* HfOI<sub>2</sub> in R3m, No. 160, 1.5 GPa: rev-vdW-DF2 mean atomic volume 22.9 A^3/atom
* Ti<sub>3</sub>V<sub>2</sub>N<sub>4</sub> in C2/m, No. 12, 4 GPa: r²SCAN+SOC mean atomic volume 9.8 A^3/atom
* BeSiSb2 in Amm2: HSEsol mean atomic volume 23.9 A^3/atom
* ZrSe in P6<sub>3</sub>/mmc, No. 194: LDA mean atomic volume 18.9 A^3/atom
* dizirconium silicide in P-62m, No. 189: r2SCAN mean atomic volume 19.8 A^3/atom [experiment: Zr2Si (I4/mcm): volume = 19.29 Å³/atom (diffraction)]
* Mg<sub>2</sub>Sc<sub>6</sub>O in Fm-3m, No. 225, (001) in-plane biaxial strain of -1.2%: MACE-MPA-0 (machine-learned potential) mean atomic volume 21.0 A^3/atom
* Hf<sub>5</sub>Ru<sub>4</sub>Co in P4/mmm, No. 123: MACE-MPA-0 (machine-learned potential) mean atomic volume 16.8 A^3/atom
* Pb<sub>2</sub>SnNbO<sub>6</sub> in P4/mmm, No. 123: MACE-MPA-0 (machine-learned potential) mean atomic volume 14.0 A^3/atom
* AuVF6 in R-3, +1% uniaxial strain along [0001]: MACE-MPA-0 (machine-learned potential) mean atomic volume 16.5 A^3/atom
* KMnVF6 in P312, -1% biaxial strain in the (0001) plane: PBEsol mean atomic volume 15.8 A^3/atom
* Fe<sub>2</sub>Rh<sub>3</sub>Ge in P-3m1, No. 164: SevenNet-l3i5 (machine-learned potential) mean atomic volume 13.8 A^3/atom
* molybdenum(IV) selenide in C2/m, No. 12: r²SCAN+rVV10 mean atomic volume 21.1 A^3/atom
* Ni<sub>7</sub>Pt<sub>2</sub> in P-62m, No. 189: MACE-MPA-0 (machine-learned potential) mean atomic volume 12.3 A^3/atom
* InGaSSe in R3m, No. 160, (0001) in-plane biaxial strain of -0.8%: rVV10 mean atomic volume 26.1 A^3/atom
* TiMoVO<sub>6</sub> in P-31c, No. 163: PBEsol mean atomic volume 10.2 A^3/atom
* KSmO2 in R-3m, +2.25% uniaxial strain along [11-20]: PBEsol mean atomic volume 16.7 A^3/atom
* Sr<sub>2</sub>BiI in R-3m, No. 166, ordering with P2/m symmetry, 50% of pairs unlike: r2SCAN mean atomic volume 41.3 A^3/atom
* Ga<sub>3</sub>Al<sub>2</sub>P<sub>4</sub>As in R3m, No. 160: GFN1-xTB (tight binding) mean atomic volume 22.2 A^3/atom
* CsRb<sub>2</sub>CoO<sub>4</sub> in I-4m2, No. 119: HSE06 mean atomic volume 21.1 A^3/atom
* CrRh<sub>4</sub>CoAl<sub>2</sub> in P4/mmm, No. 123: SevenNet-l3i5 (machine-learned potential) mean atomic volume 13.4 A^3/atom
* As2Ir2O7 in Fd-3m: LDA mean atomic volume 10.6 A^3/atom
* Sr<sub>2</sub>CoVO<sub>6</sub> in Fm-3m, No. 225: vdW-DF3-opt2 mean atomic volume 10.9 A^3/atom
* Co7Ni2Cu in P3m1, at 12 GPa: EAM (force field) mean atomic volume 10.5 A^3/atom
* Cd2Al2Te4Se in P-3m1: r²SCAN+D3(BJ) mean atomic volume 29.5 A^3/atom